First-principles data

Q: What does r2SCAN+rVV10 give for L12 NbRu3?
A: The bulk modulus K is 296 GPa.

Task: estimate the r2SCAN result for CdZnIn4O8 (space group F-43m) (at 20 GPa).
Answer: calculated band gap 2.12 eV

Task: estimate the PBE result for ZrO2 (space group P42/nmc) (-1.2% biaxial strain in the (001) plane).
Answer: atomic volume 11.2 Å^3/atom
Experiment gives unstrained ZrO2 (P42/nmc) a volume of 11.16 Å³/atom (diffraction).

Task: estimate the PET-OMat-S (machine-learned potential) result for niggliite (PtSn) (under uniaxial strain of -1% in the [11-20] direction).
Answer: E_strained − E_unstrained 0.534 meV/atom and σ (uniaxial, tension positive) -0.751 GPa